Q: What does PBEsol give for CuPt-ordered Ga2PAs [R3m, No. 160]?
A: The G_VRH is 48.10 GPa, the Young's modulus (Voigt–Reuss–Hill average) is 119.4 GPa, the second-order elastic constant C11 is 149.4 GPa, the second-order elastic constant C12 is 45.15 GPa and the second-order elastic constant C13 is 36.02 GPa.

Q: What does PBEsol give for Ru3Pt [Imm2]?
A: The electronic DOS in a window of about ±0.2 eV centered on the Fermi energy is 1.068 states/eV per atom and the Fermi-surface average of vF is 3.931 10⁵ m/s.

Task: estimate the PET-OMAD-S (machine-learned potential) result for ZrNbSi2 [Pmmm, No. 47] (at 10 GPa) (remark: without LO-TO splitting).
Answer: top zone-centre optical mode 427 cm⁻¹

Q: What does r2SCAN give for sodium hydrogen selenate [P2_1/c, No. 14] (on the lattice of NaHSO4)?
A: The effective mass of electrons is 0.62 mₑ.

Q: What does PBEsol give for shandite Ni3Sn2S2?
A: The a-axis lattice constant is 5.421 Å, the c lattice constant is 13.04 Å, the density is 7.172 g/cm³, the ⟨dNN⟩ is 2.315 Å, the minimum first-shell distance around S is 2.164 Å and the d_max from S to its first coordination shell is 2.164 Å.
As measured, it has a = 5.471, c = 13.209 Å (powder neutron diffraction at room temperature) and a density of 6.97 g/cm³ (rhombohedral, calculated from X-ray cell).

Q: What does PBE give for vanadium dioxide [Pmc2_1, No. 26] (at 3 GPa) (remark: not the ground state; doubtful: the cells may differ in a second way, such as a distortion that only some of them made, so their differences needn't come from the stated change)?
A: The d_max from O to its first coordination shell is 1.979 Å and the volume strain εV is -4.541 %.

Task: estimate the LDA result for Fe3AlB [Pm-3m, No. 221] (on the lattice of Fe3AlC).
Answer: electronic DOS in a window of about ±0.2 eV centered on the Fermi energy 0.699 states/eV per atom, DOS spin polarization near EF -71.64 % and maximum local spin moment 1.460 Bohr magnetons

Task: estimate the GFN1-xTB (tight binding) result for Ga6AlAs6Sb [Cm, No. 8] (at 4 GPa).
Answer: cell volume per atom 23 Å³ per atom